DFT results

## VNIF3 in P-1
r2SCAN+D3(BJ) results
remark: without LO-TO splitting
top optical phonon: 1093 cm⁻¹

## Al5NP4 in Imm2
PBEsol results
lowest optical phonon at the zone centre (negative if imaginary): 104.4 cm⁻¹
mean lattice thermal conductivity at 300 K: 25.77 W/(m K)
mean lattice thermal conductivity at 300 K with a single isotope of each element: 25.77 W/(m K)

## ZrPd6In in P4/mmm
r2SCAN+SOC results
calculated band gap: 0.00 eV

## NiPdAgIn in Pmmm
MACE-MPA-0 (machine-learned potential) results
bulk modulus: 114 GPa

## La4SnS3 in I4/mmm
HSE06 results
bulk modulus: 70 GPa

## ZrAuZnSn in Pmmm
PET-OMat-S (machine-learned potential) results
shear modulus (Hill average): 40.98 GPa
Young's modulus (Hill average): 107.9 GPa
Poisson's ratio (Hill average): 0.316
longitudinal speed of sound in a polycrystal: 3.883 km/s
transverse speed of sound in a polycrystal: 2.012 km/s
elastic Debye temperature: 249.7 K

## TaAu5 in C2/m
HSE06 results
bulk modulus: 154 GPa

## SeO2 in Ama2
PBEsol results
volume: 14.9 Å³ per atom
measured: SeO2 (P42/mbc): volume = 14.65 Å³/atom (173 K, diffraction)